DFT results

Task: estimate the hybrid DFT (HSE06) result for monoclinic AuAsTe4 (C2/m).
Answer: density of states within about 0.2 eV of the Fermi level 0.468 states/eV per atom

Q: What does MVS give for D03 triiron silicide (uniaxially strained by -2.4% along [001])?
A: The density of states within about 0.2 eV of the Fermi level is 0.735 states/eV per atom, the mean Fermi velocity is 4.019 10⁵ m/s, the spin polarisation near the Fermi level is -52.47 % and the largest spin moment on one atom is 2.716 μB.
When unstrained Fe3Si (DO3 ordered, Fm-3m) is measured, the ordered moment is 1.35 μB (for Fe, polarized neutron diffraction).

Q: What does optB86b-vdW+SOC give for Pd7Co (Fm-3m)?
A: The density of states within about 0.2 eV of the Fermi level is 1.751 states/eV per atom, the largest spin moment on one atom is 2.131 μB and the largest orbital moment on one atom, in size is 0.153 μB.

Q: What does TM give for trigonal V2W (P-3m1)?
A: The density of states within about 0.2 eV of the Fermi level is 1.265 states/eV per atom and the mean Fermi velocity is 3.261 10⁵ m/s.